Calculated properties

- C3GePb3Sn (#156): rVV10 electronic DOS in a window of about ±0.2 eV centered on the Fermi energy 0.226 states/eV per atom
- CGeSnZr (#25): PBE electronic DOS in a window of about ±0.2 eV centered on the Fermi energy 0.506 states/eV per atom, mean Fermi speed 4.277 10⁵ m/s
- O6PbRu2Sr (#121): WC electronic DOS in a window of about ±0.2 eV centered on the Fermi energy 0.530 states/eV per atom, spin polarization around the Fermi energy -29.41 %, largest single-site spin moment (m_max) 1.148 Bohr magnetons
- Nb3P4Ta (#166): PBE electronic DOS in a window of about ±0.2 eV centered on the Fermi energy 0.746 states/eV per atom
- CdIn2GeO6 (P-6m2), at 7.5 GPa: LDA electronic DOS in a window of about ±0.2 eV centered on the Fermi energy 0.088 states/eV per atom
- hexagonal molybdenum phosphide: SCAN electronic DOS in a window of about ±0.2 eV centered on the Fermi energy 0.359 states/eV per atom, mean Fermi speed 6.590 10⁵ m/s
- CsMn2P2 (#139), under biaxial strain of +1.6% in the (001) plane: PBEsol electronic DOS in a window of about ±0.2 eV centered on the Fermi energy 0.688 states/eV per atom, spin polarization around the Fermi energy -69.94 %, largest single-site spin moment (m_max) 1.742 Bohr magnetons, strain-induced change in total energy 3.802 meV per atom, half-trace of the in-plane stress tensor (compression negative) 1.872 GPa; vs observed: unstrained CsMn2P2 (I4/mmm): ordered moment = 2.94 μB (for Mn, 3.5 K, neutron powder diffraction)
- bcc vanadium: r2SCAN electronic DOS in a window of about ±0.2 eV centered on the Fermi energy 1.645 states/eV per atom, mean Fermi speed 4.097 10⁵ m/s